Calculated properties

According to PBEsol, a (11-20) surface slab of sodium bismuth sulfide (film thickness ~8 Å, {110}-oriented with respect to the parent cubic axes, Sb in place of the outermost Bi) has an electron affinity χ of 3.14 eV.
At the PBEsol level, a 2D form of Ga3Te2Se (remark: doubtful) shows an electron affinity χ of 3.48 eV.
According to LDA, a 2D form of monoclinic Mo3SeS5 (space group Cm) (1-layer-thick film) (remark: doubtful) has an electron affinity χ of 3.91 eV.
According to PBE+D3(BJ), the (0001) surface of α-Ga2O3 (space group R-3c) (9.1 Å film) has an electron affinity χ of 4.21 eV. When Ga2O3 (C2/m) is measured, the electron affinity is 4 eV (approximate).
At the r²SCAN+D3(BJ) level, the (110) antifluorite lithium telluride surface (space group Fm-3m) (11.5 Å thick layer) shows an electron affinity χ of 2.29 eV.
According to WC, a 2D form of SnCdO2 (remark: doubtful) has an electron affinity χ of 2.97 eV.
According to HSE06@PBE, a 2D form of alpha-germanium monosulfide (2-layer stack) has an electron affinity χ of 3.19 eV. Measurements on GeS (Pnma) find an electron affinity of 4.11 eV (photoemission ionisation energy minus band gap).
At the r²SCAN level, a 2D form of monoclinic Sb4SeTe5 (space group C2/m) (2-layer stack) shows an electron affinity χ of 4.33 eV.
At the PBEsol level, the (100) orthorhombic scandium niobate surface (space group Pmn2_1) (8.5 Å thick layer) shows an electron affinity χ of 3.31 eV.
At the PBE+D3(BJ) level, a sheet of LuTlAsCl (space group R3m) (2 layers) (remark: doubtful) shows an electron affinity χ of 3.98 eV.
At the PBEsol level, the (110) B1 strontium oxide surface (7.2 Å thick layer) shows an electron affinity χ of 1.25 eV. In experiments on SrO (Fm-3m), the electron affinity is 1 eV.
According to AM05, the (010) baddeleyite-type hafnium oxide surface (7.8 Å thick layer) has an electron affinity χ of 1.21 eV. In the lab, HfO2 (phase not stated) shows an electron affinity of 2.7 eV.
According to HSE06@PBE, the (110) face of orthorhombic tridymite (silica) (space group C222_1) (4.4 Å thick layer) has an electron affinity χ of 2.41 eV. In the lab, SiO2 (phase not stated) shows an electron affinity of 0.9 eV.
At the PBEsol+D3 level, a 2D form of rhombohedral gallium(II) sulfide (space group R-3m) (3-layer stack) shows an electron affinity χ of 3.87 eV.
According to PBE+D3(BJ), a 2D form of monoclinic Bi4SSe3Te2 (space group C2/m) (2-layer stack) has an electron affinity χ of 4.83 eV.
According to PBE, the (11-20) hexagonal Sc2CO surface (space group P-6m2) (5.7 Å thick layer) has an electron affinity χ of 2.50 eV.
At the PW91 level, the (110) zinc-blende SiGe surface (9.8 Å slab, dangling bonds saturated with H) shows an electron affinity χ of 3.48 eV.
According to HSE06@PBE, a sheet of Sn2ZrPtTe2S2Se4 (remark: doubtful) has an electron affinity χ of 4.86 eV.
At the LDA level, a 2D form of monoclinic MnP2SnS6 (space group C2) (2-layer stack) shows an electron affinity χ of 4.74 eV.
At the PBEsol level, the (11-20) rhombohedral MgZnTe2 surface (space group R3m) (4.4 Å thick layer) shows an electron affinity χ of 3.07 eV.
At the HSE06@PBE level, a (111) film of CdF2 (about 10 Å thick, with Br for the outermost F) shows an electron affinity χ of 4.82 eV.
According to PW91, a sheet of Hf2ZrSe3S3 has an electron affinity χ of 5.14 eV.
At the PBE level, the (100) tetragonal Zn5SeTe4 surface (space group I-4) (9.5 Å thick layer) shows an electron affinity χ of 3.80 eV.
According to vdW-DF-cx, a 2D form of monoclinic Ti2Sn3S10 (space group C2/m) (2-layer stack) has an electron affinity χ of 5.69 eV.
According to PBE+D3(BJ), the (001) NaCl-type barium sulfide surface (9.6 Å thick layer) has an electron affinity χ of 2.06 eV. In the lab, BaS (cubic, Fm-3m) shows an electron affinity of 0.84 eV (800 K).
At the r²SCAN level, a 2D form of aluminum monotelluride shows an electron affinity χ of 3.20 eV.
At the PBEsol level, the (11-20) CuPt-ordered GaInAs2 surface (space group R3m) (6.2 Å thick layer) shows an electron affinity χ of 4.71 eV.
According to LDA, a 2D form of monoclinic SnGeSe4 (space group C2/m) (2-layer stack) has an electron affinity χ of 5.81 eV.
At the r²SCAN level, the (11-20) surface of ilmenite CdSnO3 (space group R-3) (11.0 Å film) shows an electron affinity χ of 5.43 eV.
According to rVV10, a 2D form of rhombohedral GeCr2SiTe6 (space group R3) (1-layer-thick film) has an electron affinity χ of 4.69 eV.
According to r²SCAN, a 2D form of W2SeTe3 (remark: doubtful) has an electron affinity χ of 4.49 eV.
According to r²SCAN, the (11-20) rhombohedral SnGe3 surface (space group R3m) (8.5 Å slab, dangling bonds saturated with H) has an electron affinity χ of 3.75 eV.